According to HSE06, Ga2Sc3N5 in I-4m2, tetragonal has a calculated band gap of 3.22 eV.

According to HSE06, Ta4Mo3Ir in Pmmm (+0.8% biaxial strain in the (001) plane) has a calculated band gap of 0.00 eV.

At the PBEsol+DMFT level, Fe2ZnSe4 in C2/m, monoclinic shows a calculated band gap of 0.00 eV.

At the HSE06 level, La2Ni2O5 in C2/c (at 2 GPa) shows a calculated band gap of 2.25 eV.

At the HISS level, GePb2C2Sn in I-4m2, tetragonal shows a calculated band gap of 0.00 eV.

At the mTASK level, Ga2ScBN4 in R3m, rhombohedral shows a calculated band gap of 3.22 eV.

At the HSE06 level, CdZn2Mg3Se3Te3 in Cm, monoclinic shows a calculated band gap of 2.25 eV.

According to HSE06, Al2Ga2N3As in P3m1 (-3.6% uniaxial strain along [0001], other dimensions held) has a calculated band gap of 0.00 eV.

At the LDA level, Al3GaP3As in R3m, rhombohedral shows a calculated band gap of 1.18 eV.

At the r2SCAN level, Ag3AsO4 in P-43n (-3% biaxial strain in the (001) plane, other dimensions held) shows a calculated band gap of 0.00 eV. Experiment gives unstrained Ag3AsO4 (P-43n) a band gap of 1.6 eV (powder).

According to DSH, CaAs2O4 in I4/mmm, tetragonal has a calculated band gap of 2.45 eV.

According to BEEF-vdW, SnCoO3 in R-3, rhombohedral (remark: doubtful: the gap is so narrow that the bands may be crossed or inverted) has a calculated band gap of 0.14 eV.

According to LDA, wurtzite ZnO in P63mc, hexagonal (+2.25% [11-20]/[1-100] shear strain) has a calculated band gap of 0.76 eV. Experimentally, unstrained ZnO (P63mc) has a band gap of 3.4 eV (0 K).

According to r²SCAN+D3(BJ), ZnAs2Te in R3m (+1% biaxial strain in the (0001) plane) has a calculated band gap of 0.58 eV.

According to HSE06, Ba2CdPBi in Cmc21 has a calculated band gap of 0.90 eV.

According to r2SCAN, Pb2TeS in P4/mmm has a calculated band gap of 0.32 eV.

At the HSE06 level, Al6IrY in P4/mmm, tetragonal shows a calculated band gap of 0.00 eV.

At the PBEsol+D3(BJ) level, SnTlCsF6 in P312, trigonal (remark: doubtful: it relaxed to a cell whose proportions differ from the given one's by over 8%) shows a calculated band gap of 4.11 eV.

According to HSE06, Sr4PBiS in I4mm (at 2 GPa) has a calculated band gap of 1.19 eV.

According to GW (G0W0@HSE06), C3H5NTe2 in P-1 (at 4 GPa) has a calculated band gap of 2.79 eV.

At the HSE06 level, Ag2PdTe in Cmcm, orthorhombic shows a calculated band gap of 0.00 eV.

At the r2SCAN level, Sc3RhCo2 in P4/mmm shows a calculated band gap of 0.00 eV.

At the mBEEF level, ZnFe4Ti in F-43m, cubic (under biaxial strain of -0.8% in the (110) plane) (remark: doubtful) shows a calculated band gap of 0.00 eV.

At the PBEsol level, FeCrV2 in Fm-3m, cubic (+1.5% [110]/[001] shear strain) shows a calculated band gap of 0.00 eV.

At the mBEEF level, AlSnGaNi2 in P2/m, monoclinic shows a calculated band gap of 0.00 eV.

At the PBEsol level, BaTl2O4 in Cmcm (+1.5% uniaxial strain along [001], other dimensions held) shows a calculated band gap of 0.00 eV.

According to HSE06, AlLu3O6 in Cmc21, orthorhombic (under biaxial strain of +2.4% in the (100) plane) has a calculated band gap of 5.70 eV.

According to rVV10, C2P2O6S2 in C2/c, monoclinic (P = 6 GPa) has a calculated band gap of 1.60 eV.

According to r2SCAN, Ba2I3Br in P-3m1 has a calculated band gap of 3.05 eV.

According to HSEsol, Pb3SeTe2 in I4/mmm, tetragonal has a calculated band gap of 0.79 eV.

According to AK13, C22H12N2O2S in P-1, triclinic (P = 0.5 GPa) has a calculated band gap of 1.16 eV.

At the optB88-vdW level, Ta3NbMo2 in P4/mmm shows a calculated band gap of 0.00 eV.